Computed values

At the PBEsol level, AgCuCoSn (space group F-43m) shows a DOS near E_F (about ±0.2 eV) of 0.684 states/eV per atom, an average Fermi velocity of 4.583 10⁵ m/s, a spin polarization near E_F of -31.70 % and a largest single-site spin moment (m_max) of 0.635 Bohr magnetons.
According to PBEsol, YScGaN3 (space group P3m1, #156) has a Debye temperature from elastic constants of 558.3 K.
At the LDA level, GaAlP2 (space group P-4m2, #115) (under biaxial strain of -1% in the (001) plane) shows a strain-induced change in total energy of 1.751 meV atom⁻¹ and a mean in-plane normal stress in the tension-positive convention of -1.425 GPa.
According to PBE, Ga3InO6 (space group Cm, #8) has an In-site bond length averaged over the 4 nearest neighbours of 2.032 Å.
According to PBE, willemite-II Si3N4 ((111) biaxial strain, ε_∥ = -1.5%, ε_⊥ = 0) (remark: without LO-TO splitting) has an ω_max(Γ) of 945 cm^-1. In the lab, unstrained Si3N4 (P63/m) shows a highest zone-centre phonon of 1047 cm⁻¹ (Raman).
According to r2SCAN, MgZnSSe (space group P3m1, #156) has a mean atomic volume of 22.7 Å³ per atom.
According to PBEsol, HfZr2Ti2N5 (space group R-3m, #166) has a DOS near E_F (about ±0.2 eV) of 0.371 states/eV per atom.
According to PET-OMat-S (machine-learned potential), K4ZnP2 (space group C2221) has a mean atomic volume of 32.3 Å³ per atom. Measurements on K4ZnP2 (R-3m) find a volume of 34.53 Å³/atom (diffraction).
At the PBE level, NbWO4 (space group Cmmm, #65) ((100) biaxial strain, ε_∥ = -2.4%, ε_⊥ = 0) shows a calculated band gap of 0.00 eV.
According to RPBE, CdHgTe2 (space group P-4m2, #115) has an isotropic shear modulus μ (Hill approximation) of 10.41 GPa, a VRH-averaged elastic modulus E of 27.72 GPa, a second-order elastic constant C11 of 49.15 GPa, a second-order elastic constant C12 of 13.31 GPa, a second-order elastic constant C13 of 22.07 GPa and a second-order elastic constant C33 of 34.70 GPa.
At the Tersoff (force field) level, GeSi4 (space group R3m, #160) (under biaxial strain of +1.5% in the (0001) plane) shows a strain-induced change in total energy of 5.881 meV atom⁻¹ and a mean in-plane normal stress in the tension-positive convention of 3.002 GPa.
At the SevenNet-l3i5 (machine-learned potential) level, MnCr2CoGe2 (space group P3m1, #156) (remark: not the ground state) shows an E_form of -0.11 eV/atom.
According to MS2, CaMgW2Se8 (space group I-4, #82) (remark: doubtful: so small a gap may close between the k-points) has a calculated band gap of 0.10 eV.
According to PBEsol, Hf2Ti3N5 (space group Immm) has an a of 3.067 Å, a b of 4.348 Å, a c of 15.30 Å, a ρ_calc of 9.290 g cm⁻³, an average nearest-neighbour interatomic distance of 2.136 Å and a minimum first-shell coordination distance d_min of Hf of 2.172 Å.
At the r2SCAN level, Hf3ZrC3N (space group Pmmm) shows an a of 3.273 Å, a b of 4.615 Å, a c of 6.547 Å, a ρ_calc of 11.37 g cm⁻³ and an average nearest-neighbour interatomic distance of 2.304 Å.
At the PBE+D3(BJ) level, In4Se3S (space group P3m1, #156) ((0001) biaxial strain, ε_∥ = +2%, ε_⊥ = 0) shows a calculated E_g^dir of 0.158 eV.